Measurements on unstrained SrNbNO2 (perovskite, I4/mcm) find a band gap of 1.8 eV (powder, UV-vis diffuse reflectance spectroscopy).
Q: What does PBEsol give for SrNbNO2 (P4mm) (using the BaNbNO2 cell parameters)?
A: The calculated minimum vertical band gap is 1.200 eV.

Q: What does HSE06 give for Cu2ZnCdV2O8 (C2/m) ((001) plane strained biaxially by +1.5%)?
A: The calculated minimum vertical band gap is 2.536 eV.